Simulation summary

Formula	Space group	System	experiment	Method	Result
H4 Si1	C2/c	at 8 GPa	-	r2SCAN0	computed min. direct gap 7.240 eV; median of the optical transition energies 10.46 eV
Pb2HgSn3S6	C2/m	-	-	WC	computed min. direct gap 0.376 eV
Cd3PbS2Te2	R3m	-	-	MS0	computed min. direct gap 0.621 eV
Ba2ZnBi2	Cmc21	on the lattice of Ba2CdBi2	-	HSE	computed min. direct gap 0.278 eV
Y3AlO6	R3	at 6 GPa	-	HSE06@PBE	computed min. direct gap 6.518 eV
beta-Be3N2	-	-	Be3N2 (Ia-3): band gap 3.8 eV (film, ellipsometry)	optB88-vdW	computed min. direct gap 4.941 eV
CBrN	P4/nmm	-	-	DSH	computed min. direct gap 9.132 eV
O1 Zn1	P3m1	-	O1 Zn1 (P63mc): band gap 3.37 eV (powder, 10 K, photoluminescence)	GGA-PBEsol	computed min. direct gap 0.612 eV
Ga3 In1 S4	R3m	at 8 GPa	-	rev-vdW-DF2	computed min. direct gap 1.444 eV
Li1 O6 Sc1 Zr2	R3	-	-	N12-SX	computed min. direct gap 6.258 eV
PdO2F2	P-1	-	-	B3PW91	computed min. direct gap 2.505 eV
As1 Ba5 Bi1 O2	Cm	cell parameters taken from Ba5BiSbO2	-	LAK	computed min. direct gap 1.346 eV